Simulation summary

A sheet of TiNI (+1% uniaxial strain along a shortest lattice vector) was studied in PBEsol, where its work function equals 5.4 eV.

Se (P3121) (+2% uniaxial strain along [0001]) was studied in PET-OMat-S+D3(BJ) (machine-learned potential) (remark: without LO-TO splitting), where its highest Γ-point phonon frequency equals 203 cm-1. In experiments on unstrained Se (trigonal selenium, P3121), the highest zone-centre phonon is 237 cm⁻¹ (single crystal, A1, Raman).

Within LDA, Ti4ZnSiC2 (P-6m2, hexagonal) is found to have a density of electronic states g(E) within roughly 0.2 eV on either side of the Fermi level of 0.512 states/eV per atom.

Within LDA, GeBi2S2Te2 (Imm2) (remark: doubtful: it includes the strain energy of another functional's geometry) is found to have an E_form of -0.1 eV/atom.

Within PBEsol, wurtzite InN (P63mc) (-1.5% biaxial strain in the (11-20) plane) is found to have a lowest zone-center optical phonon frequency (negative if imaginary) of 81.71 cm-1.

Within SevenNet-l3i5 (machine-learned potential), an atomically thin sheet of P (elemental phosphorus) (ε_biax = -0.8% in plane) is found to have a strain energy Es of 1.007 meV/atom and an average in-plane stress (tensile positive) of -0.552 N/m.

Within PBEsol, WRe (Cmmm, orthorhombic) (remark: without LO-TO splitting) is found to have a highest Γ-point phonon frequency of 205 cm-1.

Within MACE-MPA-0 (machine-learned potential), zinc-blende cadmium(II) selenide ((001) biaxial strain, ε = +2%) is found to have a volume of 31 A^3/atom. Experiment gives unstrained CdSe (P63mc) a volume of 28.05 Å³/atom (diffraction).